Simulation summary

Cs2KAcI6 [P2_1/c] was studied in HSE, where its calculated E_g equals 4.97 eV.

Within r²SCAN, Mn2Co2Ge [R-3m] is found to have a calculated E_g of 0.00 eV.

Within r2SCAN+rVV10, TlBiKrO2 [Cmcm] is found to have a calculated E_g of 2.74 eV.

Within HSE, RbNaIn2Te4 [I-4] is found to have a calculated E_g of 1.61 eV.

Within r²SCAN, LiY2B6 [P6/mmm] is found to have a calculated E_g of 0.00 eV.

Within r²SCAN, SrAl2Ge2 [P-3m1] is found to have a calculated E_g of 0.00 eV.

FrRaBiThO6 [F-43m] was studied in HSE, where its calculated E_g equals 2.88 eV.

Within HSE, Al6C3N2 [R-3m] is found to have a calculated E_g of 0.40 eV.

Within DD-r2SCANH with spin-orbit coupling, Ruddlesden-Popper Ba2PbO4 is found to have a calculated E_g of 3.12 eV. In the lab, Ba2PbO4 (I4/mmm) shows a band gap of 1.7 eV (tetragonal, powder).

Within HSE, Tl2HfF6 [Fm-3m] is found to have a calculated E_g of 6.03 eV.

BaBi3O5Cl [Cm] was studied in HSE, where its calculated E_g equals 1.93 eV.

Within r²SCAN, Na4CoO4 [P21/c] is found to have a calculated E_g of 1.48 eV.

Within HSE, Li2CaTiO4 [I-42m] is found to have a calculated E_g of 6.40 eV.

Within an optimally tuned hybrid with spin-orbit coupling, MgZn3Se4 [P-43m] is found to have a calculated E_g of 3.18 eV.

Zr2Br3Cl3 [P-62m] was studied in r2SCAN+rVV10, where its calculated E_g equals 0.00 eV.

Mg2HfTiO6 [R3] was studied in r2SCANh, where its calculated E_g equals 5.07 eV.